DFT results

AlBP2 (P3m1, No. 156), under 10 GPa; DFT-PBEsol (remark: doubtful: the gap is so narrow that the bands may be crossed or inverted); computed Eg^dir: 1.444 eV
chalcopyrite BCuSe2 (I-42d, No. 122), -4.5% (100) biaxial strain, out-of-plane dimension fixed; HISS+SOC; computed Eg^dir: 2.313 eV; strain energy: 53.35 meV/atom; average in-plane stress (tensile positive): -12.47 GPa
B19 VPt (Pmma), +1.6% uniaxial strain along [010], other dimensions held; DFT-r2SCAN; computed VBM–CBM gap: 0.00 eV
NiO8Re2 (P-3m1, No. 164), +3% (0001) biaxial strain, out-of-plane dimension fixed; rVV10 (remark: without LO-TO splitting); highest-frequency Γ mode without LO–TO splitting: 960 cm^-1
BaSr3Mg2As4 (Cm); DFT-PBEsol (remark: doubtful); electron effective mass: 0.16 mₑ
AgMo4 (I4/m, No. 87); DFT-r2SCAN; density of states within about 0.2 eV of the Fermi energy: 0.903 states/eV per atom; ħω_p (directional average): 4.571 eV; intraband plasma frequency ωp (E ∥ ab): 4.341 eV; bare c-axis plasma frequency ωp,c: 4.997 eV; bulk resistivity × MFP, directional mean: 9.810 10⁻¹⁶ Ω m²; ab-plane ρ × λ: 11.02 10⁻¹⁶ Ω m²
Ba2BiNbO6 (R-3, No. 148), +2% (0001) biaxial strain, out-of-plane dimension fixed; DFT-r2SCAN (remark: without LO-TO splitting); highest-frequency Γ mode without LO–TO splitting: 716 cm^-1
scheelite-type HfSiO4 (I41/a), +2.4% biaxial strain in the (110) plane, other dimensions held; DFT-PBEsol (remark: without LO-TO splitting); highest-frequency Γ mode without LO–TO splitting: 837 cm^-1; vs expt.: unstrained HfSiO4 (I41/amd): highest zone-centre phonon 1018 cm⁻¹ (Raman spectroscopy)
FN3O2S (Cc, No. 9), under 1 GPa; HSE03; computed Eg^dir: 5.846 eV
GaAuBi2 (R3m), at 1.5 GPa; DFT-r2SCAN; density of states within about 0.2 eV of the Fermi energy: 0.491 states/eV per atom; mean Fermi velocity ⟨vF⟩: 6.321 10⁵ m/s
TaP (P-62m); DFT-HSE06; computed VBM–CBM gap: 0.00 eV; vs expt.: TaP (I41md): band gap 0 eV (metallic, no gap)
Na2ScSbTe4 (P2/m); MACE-MPA-0 (machine-learned potential) (remark: without LO-TO splitting); highest-frequency Γ mode without LO–TO splitting: 197 cm^-1
HfTi5W2Zn4 (I4/mmm, No. 139); PET-OMat-S (machine-learned potential); lowest optical phonon frequency at Γ (imaginary shown as negative): 74.59 cm^-1
SnTaTi2 (Ama2, No. 40); MACE-MPA-0 (machine-learned potential); bulk modulus: 130 GPa
W2AuPd3 (Pmm2), +0.8% uniaxial strain along [001]; r²SCAN+D3(BJ)+SOC; density of states within about 0.2 eV of the Fermi energy: 0.504 states/eV per atom; strain energy: 0.993 meV/atom; uniaxial stress (tension positive): 2.593 GPa
AuInTe2 (R3m, No. 160); PBEsol+D3(BJ); enthalpy of formation: -0.04 eV per atom